Calculated properties

Task: estimate the DFT-PBEsol result for hexagonal Si1 Sn1 in P-6m2, #187.
Answer: average volume per atom 26.9 Å^3/atom

Q: What does DFT-PBEsol give for trigonal C1 Mg1 O3 in P321, #150 (+1% uniaxial deformation along [0001])?
A: The average volume per atom is 9.5 Å^3/atom.
In experiments on unstrained C1 Mg1 O3 (R-3c), the volume is 9.32 Å³/atom (diffraction).

Q: What does DFT-HSE06 give for tetragonal Al1 Hf1 In1 Zr1 in P4mm, #99?
A: The average volume per atom is 20.3 Å^3/atom.

Task: estimate the DFT-PBEsol result for monoclinic Ge1 Si1 Ti2 in Pm, #6.
Answer: average volume per atom 15.0 Å^3/atom

Q: What does PBEsol+D3 give for tetragonal Bi2 O2 Se1 in I4/mmm, #139 ((110) biaxial strain, ε = +3%)?
A: The average volume per atom is 19.2 Å^3/atom.
Experimentally, unstrained Bi2 O2 Se1 (I4/mmm) has a volume of 18.49 Å³/atom (diffraction).

Q: What does PET-MAD-S 1.6 (machine-learned potential) give for orthorhombic Al2 La2 Sr1 in Cmmm, #65?
A: The average volume per atom is 33.3 Å^3/atom.

Task: estimate the rVV10 result for CuSiO3 in Pmma (-3% uniaxial strain along [010]) (remark: not the ground state).
Answer: average volume per atom 11.6 Å^3/atom
In the lab, unstrained CuSiO3 (R-3) shows a volume of 15.50 Å³/atom (diffraction).

Q: What does DFT-PBEsol give for tetragonal Ge1 Hf2 N4 in I-42d, #122 (+2.4% uniaxial deformation along [001])?
A: The average volume per atom is 12.7 Å^3/atom.

Task: estimate the vdW-DF3-opt1 result for hexagonal N2 P1 Sn1 Ti4 in P-6m2, #187.
Answer: average volume per atom 13.0 Å^3/atom

Q: What does MACE-MPA-0 (machine-learned potential) give for CdInGaSiO6 in R3?
A: The average volume per atom is 11.1 Å^3/atom.

Task: estimate the DFT-r2SCAN result for orthorhombic Ag1 Sc1 Se3 Sr1 in Cmcm, #63.
Answer: average volume per atom 24.1 Å^3/atom

Task: estimate the DFT-r2SCAN result for cubic Ru1 Ta3 in Pm-3n, #223.
Answer: average volume per atom 16.9 Å^3/atom

Task: estimate the DFT-HSE06 result for orthorhombic Ga1 Ni4 Ti1 in Cmmm, #65.
Answer: average volume per atom 12.4 Å^3/atom

Q: What does DFT (LDA) give for tetragonal Mg2 Na1 P2 Rb1 in P4mm, #99?
A: The average volume per atom is 23.6 Å^3/atom.

Task: estimate the DFT-PBEsol result for tetragonal Ni1 Pd2 Sc3 in P4/mmm, #123 (-3% uniaxial deformation along [110]).
Answer: average volume per atom 16.5 Å^3/atom

Q: What does r²SCAN+D3(BJ) give for tetragonal Br1 La1 O4 Sb2 in P4/mmm, #123?
A: The average volume per atom is 17.1 Å^3/atom.

Task: estimate the PET-OMAD-S (machine-learned potential) result for rhombohedral Bi1 Li1 S2 in R-3m, #166.
Answer: average volume per atom 27.4 Å^3/atom

Q: What does DFT-r2SCAN give for Ca3TaN3 in Cmcm?
A: The average volume per atom is 17.1 Å^3/atom.

Q: What does DFT-PBEsol give for MgZnSi2Sb3P in P1?
A: The average volume per atom is 25.9 Å^3/atom.

Q: What does WC give for cubic Mo1 V1 in Pm-3m, #221?
A: The average volume per atom is 14.2 Å^3/atom.

Q: What does DFT-r2SCAN give for Zr2V2C3Si in Imm2?
A: The average volume per atom is 12.6 Å^3/atom.

Task: estimate the OFR2 result for trigonal In1 Mg2 Pd3 in P-3m1, #164.
Answer: average volume per atom 16.0 Å^3/atom

Q: What does DFT-PBEsol give for orthorhombic Co1 Ir1 Si4 Ti2 Zr2 in C222, #21?
A: The average volume per atom is 15.3 Å^3/atom.

Task: estimate the DFT (LDA) result for tetragonal Ga1 N1 Sr2 Ti1 in P4/mmm, #123.
Answer: average volume per atom 22.0 Å^3/atom

Q: What does r²SCAN+rVV10 give for BaIrNiZn in R3m?
A: The average volume per atom is 21.5 Å^3/atom.

Task: estimate the DFT-r2SCAN result for zircon-type CaCrO4.
Answer: average volume per atom 13.8 Å^3/atom
In the lab, it shows a volume of 13.89 Å³/atom (diffraction).

Task: estimate the AM05 result for InGaAlP3 in Cm.
Answer: average volume per atom 21.9 Å^3/atom

Task: estimate the DFT-HSE06 result for AgHg2InS4 in I-42m (+2% uniaxial strain along [001]).
Answer: average volume per atom 25.5 Å^3/atom

Task: estimate the r²SCAN-L result for trigonal Pt2 Ru1 in P-3m1, #164.
Answer: average volume per atom 15.1 Å^3/atom

Q: What does HISS give for cubic BaFeO3 in Pm-3m (+1.2% biaxial strain in the (111) plane)?
A: The average volume per atom is 12.4 Å^3/atom.
In the lab, unstrained BaFeO3 (R3m) shows a volume of 13.08 Å³/atom (293 K, diffraction).

Task: estimate the DFT-r2SCAN result for monoclinic Cd1 Ga1 In1 Se2 Te2 in C2, #5 (+1.2% uniaxial deformation along [001]).
Answer: average volume per atom 31.6 Å^3/atom

Task: estimate the rVV10 result for Si in P21/m.
Answer: average volume per atom 21.3 Å^3/atom
In the lab, Si (Fd-3m) shows a volume of 20.02 Å³/atom (diffraction).